* smithsonite (ZnCO3) [R-3c]: an optimally tuned hybrid with spin-orbit coupling theoretical band gap 7.35 eV
* CuGdSi2 [Cmcm]: r²SCAN theoretical band gap 0.00 eV
* Sr3Ga2P4 [C2/c]: r²SCAN+rVV10 theoretical band gap 1.39 eV
* W4Sr7O19 [C2/m]: r²SCANh theoretical band gap 4.06 eV
* zirconium dioxide [C2/m]: HSE theoretical band gap 6.08 eV; vs experiment: ZrO2 (phase not stated): band gap = 5.8 eV
* podlesnoite (BaCa2C2O6F2): G0W0 with spin-orbit coupling theoretical band gap 8.81 eV
* CuInSeS [I212121]: HSE theoretical band gap 1.01 eV; vs experiment: CuInSeS (alloy, I-42d): band gap = 1.2 eV
* MgP2O6 [C2/c]: HSE theoretical band gap 7.89 eV
* Ba11C2N10 [P4_2/mnm]: HSE theoretical band gap 1.19 eV
* GaGd3O6 [Cmc2_1]: HSE theoretical band gap 5.28 eV
* SrTi4O9 [P4/n]: HSE theoretical band gap 4.69 eV
* modified spinel magnesium orthosilicate: r²SCAN theoretical band gap 5.59 eV; vs experiment: Mg2SiO4 (forsterite, Pnma): band gap = 8.4 eV (single crystal)